crystal	symmetry	theory	result	lab value
orthorhombic TaTlSe3	Pnma	HSE06+D3	calculated band gap 0.5 eV	-
RaTiO3	Amm2	DD-r²SCANH with spin-orbit coupling	smallest vertical gap relative to the band gap Eg, both from DD-r2SCANH 0.31 eV	-
monoclinic In3PtBa2	Cm	PBEsol	electrical resistivity at 300 K 63 μΩ·cm	-
monazite lanthanum phosphate	-	r2SCAN	elastic shear modulus 54 GPa; Young's modulus E 139 GPa	shear modulus 58 GPa (polycrystal), Young's modulus 151 GPa (polycrystal)